Calculated properties

PbSnO2 (P4mm, tetragonal), 2D sheet, thickness of 2 layers; DFT-r2SCAN (remark: doubtful); electron affinity χ 4.25 eV
MoN (P31c, trigonal), neutral O_i, 48-atom supercell, N-rich conditions; DFT (LDA); E_f 3.17 eV
double perovskite Ba2YNbO6(110), film thickness 5.9 Å; DFT-r2SCAN; calculated band gap Eg 2.75 eV; vs experiment: bulk Ba2YNbO6 (Fm-3m): band gap 3.8 eV (powder, diffuse reflectance)
MgO(110) (Fm-3m, cubic), film thickness 6.0 Å; rigid-ion Morse (force field); E_surf 2.00 J/m2; vs experiment: MgO (Fm-3m): surface energy 1.2 J/m² (298 K)
RuNiGe2 (Pmn2_1, orthorhombic); DFT-PBE; volume 14.4 Å³ per atom
HfOS (P213); DFT-PBEsol; unit cell dimension a 5.629 angstrom; ρ 8.435 g/cm³; mean NN distance 2.224 angstrom; shortest nearest-neighbor distance 2.056 angstrom; vs experiment: a = 5.682 Å (single crystal, X-ray diffraction)
Ti4Si3Ge (Fmmm, orthorhombic); PET-MAD-S 1.6 (machine-learned potential); incompressibility 130 GPa
PtPdSi2 (Pmn21); DFT-PBE; electronic density of states near the Fermi level (within about 0.4 eV) 0.264 states/eV per atom